SrTiN2 [P4/nmm, #129] was studied in mBJ, where its calculated direct band gap equals 1.612 eV. When it is measured, the band gap is 1.63 eV (polycrystal, optical absorption edge).

rhombohedral antimony telluride was studied in r²SCAN0+SOC, where its calculated direct band gap equals 0.514 eV.